When La2Ti2O7 (P21) is measured, the volume is 12.65 Å³/atom (diffraction). Calculations on pyrochlore La$_{2}$Ti$_{2}$O$_{7}$ with r2SCAN yield a cell volume per atom of 12.9 A^3/atom.
With r2SCAN, from the optical spectrum, we obtain for Ca2ThS3 [P-3m1] a Drude plasma frequency of 2.72 eV.
Calculations on monoclinic Ca$_{2}$SbO$_{3}$(OH)$_{3}$ [Cm, monoclinic] with r2SCAN (remark: without LO-TO splitting) yield a highest phonon wavenumber at q = 0 (without LO–TO splitting) of 2775 cm⁻¹.
Calculations on monoclinic CuZrTe$_{2}$ [Pm, monoclinic] with r2SCAN yield a density ρ of 6.66 g/cc, a formation energy with respect to competing phases of 188 meV/atom, an energy of cohesion of 4.14 eV/atom and a DOS(E$_{F}$) of 0.25 per eV per atom.
Calculations on tetragonal Mn$_{2}$PtAl [I4/mmm, tetragonal] with r2SCAN yield a root-mean-square band velocity at E$_{F}$ of 4.98 10⁵ m/s.
With r2SCAN, we obtain for orthorhombic CsSnI$_{3}$ [Pmmm, orthorhombic] a computed bandgap of 1.47 eV.
With Boltzmann equation in PET-MAD, on a structure that the potential relaxed and DFT didn't, we obtain for BeAuScS3 [P-3m1] (temperature: 300) an off-diagonal fraction κ$_{OD}$/κ$_{L}$ at 300 K (phonon Boltzmann transport, MLFF) of 1 %, a fractional four-phonon scattering rate Γ$_{4}$/Γ$_{tot}$ of heat-carrying phonons at 300 K from the Boltzmann transport equation (BTE) using an ML interatomic potential of 8 % and a thermal-conductivity-weighted median phonon mean free path at 300 K from the BTE with a machine-learning interatomic potential of 32.5 nm.
With PBEsol with the coupling to phonons, we obtain for La4AlCl3 [Pm-3m] a Sommerfeld coefficient of 22.65 mJ/(mol K²).
Calculations on orthorhombic Zr$_{3}$Nb$_{2}$Ge$_{3}$B [Cmc2$_{1}$, orthorhombic] with r2SCAN yield a magnetization M of 0.00 μB/atom.
With r2SCAN+rVV10, we obtain for KThSe4 [Pmmm] an energy width ΔE of the transparent range above the lowest plasmon resonance of 0.00 eV, a width of the photon-energy interval showing hyperbolic behaviour of 2.78 eV, a C* value in CIELAB colour space of 5, a CIELAB L* of 70, a CIE a* of -1 and a CIELAB b* of 5.
Calculations on orthorhombic HfNiSi [Pnma, orthorhombic] with r2SCAN, from the Fermi surface yield a mean free-carrier plasma frequency ω$_{pl}$ of 1.11 eV.
In the lab, Li4UO5 (I4/m) shows a formation enthalpy of -2639.4 kJ/mol, or -2.7356 eV/atom (298.15 K, solution calorimetry). Calculations on Li4UO5 [I4/m] with r2SCAN+U yield an E$_{form}$ of -2.70 eV/atom.
With HSE06, we obtain for trigonal Rb$_{2}$Al$_{2}$Sb$_{2}$O$_{7}$ [P$\bar{3}$m1, trigonal] a computed minimum direct energy gap of 4.81 eV.
Calculations on rhombohedral Yb$_{2}$RhCu$_{3}$ [R$\bar{3}$m, rhombohedral] with PBEsol, fully quasi-harmonic yield a PBEsol orientation-averaged coefficient of linear thermal expansion α at 300 K in the full quasiharmonic approximation of 15.3 ×10⁻⁶ K⁻¹.
With HSE06+D3, we obtain for triclinic Cd$_{2}$HfCl$_{6}$ [P$\bar{1}$, triclinic] a computed bandgap of 2.71 eV.
With r2SCAN+rVV10, we obtain for Ba2BiVO6 [R-3] a magnetization M of 0.00 μB/atom.
With phonons alone in PBEsol, at 300 K, we obtain for B2 ScPt an electron mean free path λ (300 K) of 4.2 nm.
Calculations on tetragonal LiSiBO$_{4}$ [I$\bar{4}$, tetragonal] with r2SCAN+rVV10 (remark: without LO-TO splitting) yield a highest phonon wavenumber at q = 0 (without LO–TO splitting) of 1002 cm⁻¹.
With r2SCAN+rVV10, we obtain for orthorhombic Li$_{2}$CuAlAs$_{2}$ [Ibam, orthorhombic] (remark: without LO-TO splitting) a highest phonon wavenumber at q = 0 (without LO–TO splitting) of 391 cm⁻¹.
With r2SCAN+rVV10, from the optical spectrum, we obtain for hexagonal LuH$_{3}$ [P6$_{3}$/mmc, hexagonal] a Drude plasma frequency of 2.36 eV.
Calculations on monoclinic AcSeBr [P2$_{1}$/c, monoclinic] with an independent-particle absorption spectrum (r2SCAN, shifted to HSE06's gap) yield a refractive-index anisotropy at 589 nm of 0.116, an index of refraction n for 589 nm light of 2.21 and a computed energy of the absorption threshold above the fundamental gap of 0.08 eV.
Calculations on orthorhombic Li$_{2}$IrN [Immm, orthorhombic] with r2SCAN yield a density ρ of 7.83 g/cc, a formation energy with respect to competing phases of -107 meV/atom, an energy of cohesion of 4.22 eV/atom and a DOS(E$_{F}$) of 0.24 per eV per atom.
With r2SCAN+rVV10, we obtain for tetragonal NaMnSb [P4/nmm, tetragonal] an effective mass of electrons of 1.17 m_0.
Calculations on cubic Li$_{6}$Pt$_{7}$Al$_{16}$ [Fm$\bar{3}$m, cubic] with PBEsol yield an E$_{form}$ of -0.75 eV/atom.
Calculations on cubic Na$_{3}$AuO [Pm$\bar{3}$m, cubic] with r2SCAN yield a computed minimum direct energy gap of 1.36 eV.
With r2SCAN, we obtain for cubic Zn$_{6}$SnO$_{8}$ [Fm$\bar{3}$m, cubic] a magnetization M of 0.00 μB/atom.
Measurements on BaGe2 (orthorhombic, Pnma) find a band gap of 1.0 eV. With r2SCAN, we obtain for BaGe2 [Fd-3m] a computed bandgap of 0.00 eV.
Calculations on cubic OsHg$_{3}$ [Pm$\bar{3}$m, cubic] with anisotropic Eliashberg theory in PBEsol yield an anisotropic Eliashberg T$_{c}$ of 0.0 K.
With PBEsol, quasi-harmonic to first order, we obtain for trigonal LiSmCu$_{2}$P$_{2}$ [P$\bar{3}$m1, trigonal] an average α$_{L}$ (PBEsol, 300–1000 K) of 17.0 ×10⁻⁶ K⁻¹, an average linear thermal expansion coefficient at 300 K (PBEsol) of 16.0 ×10⁻⁶ K⁻¹, a thermodynamic Gruneisen parameter γ$_{th}$ from PBEsol at T = 300 K of 1.95 and a thermal pressure coefficient αK_T at 300 K (PBEsol) of 4.85 MPa/K.
As measured, NaAlSiO4 (P213) has a volume of 14.30 Å³/atom (diffraction). Calculations on cubic carnegieite NaAlSiO$_{4}$ with r2SCAN+rVV10 yield a cell volume per atom of 14.0 A^3/atom.
With r2SCAN, we obtain for trigonal Cs$_{2}$Li$_{3}$MgAs$_{2}$ [P3m1, trigonal] an E$_{form}$ of -0.61 eV/atom.
Calculations on trigonal Sn$_{3}$SeS$_{2}$ [P3, trigonal] with r2SCAN yield a high-frequency dielectric constant ε$_{∞}$ of 9.45, a lowest zone-center optical phonon frequency of 42 cm⁻¹ and a maximum zone-center phonon frequency with LO-TO splitting of 286 cm⁻¹.